Computed values

compound & symmetry & system & theory & remark & result & experimental value \\
\hline
K$_2$ZrTaO$_6$ & Fm$\bar{3}$m, no. 225 & - & PBEsol & - & E$_{form}$ -2.65 eV atom⁻¹ & - \\
Na$_{2}$O$_{6}$RuSc & P4/mmm & P4/mmm ordered phase, 67% dissimilar pairs & r2SCAN & - & volume 12.2 A^3/atom & - \\
Al$_3$Sc$_2$In$_2$N$_7$ & I4/mmm, no. 139 & -0.75% biaxial strain parallel to (001) & HSE06 & - & theoretical minimum direct band gap 1.887 eV & - \\
C$_{12}$O$_{12}$Ru$_4$S$_4$ & I$\bar{4}$3m, no. 217 & under 4.5 GPa pressure & optB88-vdW & - & volume 13.7 A^3/atom & - \\
PbO & Pmn2$_1$, no. 31 & - & HSE06 & - & theoretical VBM–CBM gap 2.55 eV & PbO (phase not stated): band gap = 2.8 eV \\
Mg$_2$Ti$_2$Ir$_2$InAl & P$\bar{4}$m2, no. 115 & - & LAK & - & reciprocal of the direction-averaged inverse hole effective mass 0.652 m_0; median optical transition energy E$_{med}$ 2.845 eV & - \\
Pt5PdS12 & C2/m & +0.8% uniaxial strain along [100] & CAM-B3LYP & - & theoretical minimum direct band gap 3.755 eV & - \\
Sc$_2$MnCuCd$_4$ & Amm2, no. 38 & - & r2SCAN & - & net magnetization 0.41 μB/atom & - \\
Sn3Si2GeN8 & Cm & at 10 GPa & LDA & - & reciprocal of the direction-averaged inverse hole effective mass 0.710 m_0 & - \\
Cu3Ti-type Cu$_3$Sn & - & - & PBEsol & - & theoretical VBM–CBM gap 0.00 eV & Cu3Sn (Cmcm): band gap = 0 eV (metallic, no gap) \\
Fe$_2$Ru$_5$Si & Pbam, no. 55 & - & PBEsol & not the ground state & volume 12.6 A^3/atom & - \\
CuPbF$_6$ & P$\bar{3}$, no. 147 & - & HSE06 & doubtful & net magnetization 0.04 μB/atom & - \\
CuS$_2$O$_7$ & P$\bar{1}$, no. 2 & - & r2SCAN & - & lattice parameter a 5.022 Å; lattice parameter b 6.767 Å; unit cell dimension c 8.148 Å; ρ 2.940 g/cc; average distance from each atom to its closest neighbor 1.509 Å; minimum distance from O to its nearest neighbors 1.422 Å & - \\
Ir3Si2 & P-3m1 & -1% biaxial strain in the (0001) plane & LDA & - & volume 13.9 A^3/atom & - \\
Ni$_3$In$_2$Se$_2$ & R$\bar{3}$m, no. 166 & +2% biaxial strain in (0001), no Poisson relaxation & r2SCAN & - & electronic density of states near the Fermi level (within about 0.2 eV) 0.518 states/eV per atom; strain energy 6.928 meV atom⁻¹; average of the two in-plane principal stresses (tension taken as positive) 3.247 GPa & - \\
MgPb2ZnS4 & I-4 & at 4 GPa & PBEsol0 & - & theoretical minimum direct band gap 2.781 eV & - \\